Computed values

Ba2BiTaO6 [R-3], -1.6% uniaxial strain along [11-20]
functional: HSE06@PBE
remark: doubtful: the cells may differ in a second way, such as a distortion that only some of them made, so their differences needn't come from the stated change
computed smallest valence-to-conduction band gap at the same k-point: 3.606 eV
expt.: Ba2BiTaO6 (R-3): band gap = 3.2 eV (film, 40 nm, optical absorption)

N-Nb₂O₅ [C2/m, monoclinic], biaxially strained by +3% in the (100) plane
functional: HISS
computed smallest valence-to-conduction band gap at the same k-point: 4.091 eV
hole effective mass mh* harmonically averaged over directions: 7.916 mₑ
expt.: unstrained Nb2O5 (orthorhombic, Pbam): band gap = 3.5 eV